TiTaNi2AlSi3 (No. 25)
functional: MACE-MPA-0 (machine-learned potential)
G_Hill: 68.82 GPa
VRH Young's modulus: 181.0 GPa
highest Γ-point phonon frequency of the simulation cell: 350.8 cm-1
Poisson's ratio (Voigt–Reuss–Hill average): 0.315
longitudinal wave velocity of the polycrystalline aggregate: 6.035 km/s
aggregate shear-wave velocity VS: 3.136 km/s

magnesium aluminate (No. 63)
functional: PBE0
calculated widest band gap in the vicinity of the Fermi level: 7.937 eV
calculated ε(lowest unoccupied) − ε(highest occupied): 7.937 eV

BaH2O7Br2 (C2/c), neutral Ar interstitial, 24-atom cell
functional: HSE
calculated widest band gap in the vicinity of the Fermi level: 6.038 eV
calculated ε(lowest unoccupied) − ε(highest occupied): 6.038 eV

IrCo6Pt (No. 47), Mn_Co (site 3 of 3), substituted fraction x = 1/24
functional: GGA-PBEsol
electronic density of states near the Fermi level (within about 0.4 eV): 1.351 states/eV per atom
spin polarisation near the Fermi level: -26.75 %
net spin magnetisation per cell: 39.88 Bohr magnetons
largest single-site spin moment (m_max): 2.173 Bohr magnetons

PbSnSeTe (No. 25)
functional: LDA
calculated band gap: 0.00 eV

Nb5Mn4Ru(110) surface (No. 123), 6.5-Å-thick slab
functional: HISS
remark: doubtful
WF: 4.37 eV

bridgmanite (magnesium metasilicate) (No. 62), In_Mg, substituted fraction x = 1/8
functional: r²SCAN
substitutional energy: 6.68 eV

Ta3TiMo2Pt2 (No. 107)
functional: EAM (force field)
G_Hill: 62.34 GPa
VRH Young's modulus: 169.0 GPa
highest Γ-point phonon frequency of the simulation cell: 246.0 cm-1
Poisson's ratio (Voigt–Reuss–Hill average): 0.356
longitudinal wave velocity of the polycrystalline aggregate: 4.398 km/s
aggregate shear-wave velocity VS: 2.082 km/s

Mg2Pd3Sn2(11-20) surface (No. 160), 9.0-Å-thick slab
functional: GGA-PBEsol
surface energy σ: 1.05 J m-2

Y3Pt (Pnma), (001) surface, 16.1 Å film
functional: GGA-PBEsol
calculated band gap: 0.00 eV

tricopper silicide (No. 59), Ag_Cu (site 1 of 2), substituted fraction x = 1/24
functional: PET-OMat-S (machine-learned potential)
substitutional energy: 0.74 eV

Zn5S2SeTe2 (Cm), (010) surface, 6.0 Å film
functional: HSE
mean NN distance: 2.376 Å
separation of the film's two opposite outermost atomic planes: 4.675 Å
minimum distance between any two atoms: 2.266 Å

Mo7RuN8 (No. 156), V_Mo× (site 1 of 3), 32-site supercell, all Δμ = 0 relative to the elemental phases
functional: r²SCAN
E_form: 0.95 eV

AgNi2AsO6 (No. 146), Pb_Ag, substituted fraction x = 1/4
functional: AM05
remark: doubtful: it includes the strain energy of another functional's geometry
substitutional energy: -1.19 eV

tetradymite-type Bi2Te2Se (No. 166)
functional: evGW@r²SCAN
calculated widest band gap in the vicinity of the Fermi level: 0.618 eV
calculated ε(lowest unoccupied) − ε(highest occupied): 0.618 eV
observed: band gap = 0.3 eV (kawazulite, rhombohedral tetradymite-type, single crystal, 295 K, infrared reflectance with Kramers-Kronig analysis)

strontium carbonate (No. 44), V_O× (4-fold site), 30-site supercell, all Δμ = 0 relative to the elemental phases
functional: LDA
remark: doubtful: it includes the strain energy of another functional's geometry
E_form: 5.23 eV